Computed values

| Formula | Symmetry | Case | expt. | Method | Remark | Result |
|---|---|---|---|---|---|---|
| Re2CuGa | P4/mmm | - | - | r2SCAN | - | formation energy per atom 0.44 eV per atom |
| trigonal Mg$_3$O$_2$Te | No. 164 | - | - | SevenNet-0 (machine-learned potential) | doubtful: it relaxed to a cell whose proportions differ from the given one's by over 8% | wavenumber of the lowest-lying optical phonon at the Brillouin zone centre (negative if imaginary) 54.73 cm-1 |
| wurtzite InN | P63mc | at 3 GPa | InN (P63mc) at ambient pressure: volume 15.39 Å³/atom (diffraction) | MACE-MPA-0 (machine-learned potential) | - | mean atomic volume 15.8 Å³ per atom |
| tetragonal In$_2$O$_2$Te | No. 139 | - | - | PBE | - | wavenumber of the lowest-lying optical phonon at the Brillouin zone centre (negative if imaginary) -54.15 cm-1 |